Simulation summary

* monoclinic Zn4HgSe2Te3 (Cm), neutral H interstitial defect, 30-atom cell: HSE06 calculated maximum bandgap in the neighbourhood of the Fermi energy 0.429 eV, calculated ε(lowest unoccupied) − ε(highest occupied) 0.000 eV
* trigonal Zn2HgSSe2 (P3m1): HSE06 calculated maximum bandgap in the neighbourhood of the Fermi energy 0.995 eV, calculated ε(lowest unoccupied) − ε(highest occupied) 0.995 eV
* HMnCl3, In substituting for Mn in a sheet, 1 in 6: HSE06 (remark: not the ground state) calculated maximum bandgap in the neighbourhood of the Fermi energy 1.941 eV, calculated ε(lowest unoccupied) − ε(highest occupied) 1.204 eV, total magnetic moment per cell 26 μ_B, max. atomic spin moment ms 4.582 μ_B
* orthorhombic Zn8SeTe7 (Pmm2), substitutional Cu impurity at the Zn site (site 5 of 6), 1 in 16: HSE06 calculated maximum bandgap in the neighbourhood of the Fermi energy 1.726 eV, calculated ε(lowest unoccupied) − ε(highest occupied) 0.000 eV
* monoclinic Al2Ga6N5P3 (Pm): r2SCAN+rVV10 calculated maximum bandgap in the neighbourhood of the Fermi energy 0.424 eV, calculated ε(lowest unoccupied) − ε(highest occupied) 0.424 eV
* rhombohedral calcium yttrium tin oxide CaY2SnO6 (R3), substitutional Zn impurity at the Ca site, 1 in 4: HISS calculated maximum bandgap in the neighbourhood of the Fermi energy 6.189 eV, calculated ε(lowest unoccupied) − ε(highest occupied) 6.189 eV
* monoclinic yttrium scandium aluminum nitride Y2Sc3AlN6 (Pm): HISS calculated maximum bandgap in the neighbourhood of the Fermi energy 1.642 eV, calculated ε(lowest unoccupied) − ε(highest occupied) 1.642 eV
* trigonal InSiTe3 (P-31m), substitutional Tl impurity at the Si site, 25% Tl: HSE06+D3(BJ) (remark: doubtful: the run may have ended in a false, metastable or unconverged electronic or spin state) calculated maximum bandgap in the neighbourhood of the Fermi energy 0.585 eV
* tetragonal scheelite VBiO4 (I4_1/a): B3PW91 calculated maximum bandgap in the neighbourhood of the Fermi energy 3.755 eV, calculated ε(lowest unoccupied) − ε(highest occupied) 3.755 eV
* monoclinic Cd5Mg2Se2Te5 (Cm), neutral Se vacancy defect (next to 1 Cd and 3 Mg), 42-atom cell: M05-2X calculated maximum bandgap in the neighbourhood of the Fermi energy 3.737 eV, calculated ε(lowest unoccupied) − ε(highest occupied) 3.737 eV
* triclinic Zn2Cd4S5Te (P1): HSE06 calculated maximum bandgap in the neighbourhood of the Fermi energy 1.238 eV, calculated ε(lowest unoccupied) − ε(highest occupied) 1.238 eV
* Ga2Al3AsSb4 (P1), P substituting for Sb (site 2 of 4), 1 in 12: HSE06 calculated maximum bandgap in the neighbourhood of the Fermi energy 1.142 eV, calculated ε(lowest unoccupied) − ε(highest occupied) 1.142 eV
* orthorhombic LuSBr (Pmmn), substitutional As impurity at the S site, 1 in 8: r2SCAN+D3(BJ)-ATM calculated maximum bandgap in the neighbourhood of the Fermi energy 1.840 eV, calculated ε(lowest unoccupied) − ε(highest occupied) 0.567 eV
* wolframite-type MoNiO4, substitutional N impurity at the O site (next to 1 Mo and 2 Ni), 1 in 16: HSE06 (remark: not the ground state) calculated maximum bandgap in the neighbourhood of the Fermi energy 1.505 eV, calculated ε(lowest unoccupied) − ε(highest occupied) 0.535 eV, total magnetic moment per cell 7 μ_B, max. atomic spin moment ms 1.696 μ_B; vs observed: undoped MoNiO4 (P2/c): band gap 1.7 eV (polycrystal, 295 K, optical reflectance edge)
* orthorhombic Ba2SiS4 (Ama2), substitutional Ge impurity at the Si site, 1 in 4: MGGAC calculated maximum bandgap in the neighbourhood of the Fermi energy 3.780 eV, calculated ε(lowest unoccupied) − ε(highest occupied) 3.780 eV
* tetragonal magnesium actinium oxide MgAc2O4 (I4/mmm): HISS calculated maximum bandgap in the neighbourhood of the Fermi energy 4.513 eV, calculated ε(lowest unoccupied) − ε(highest occupied) 4.513 eV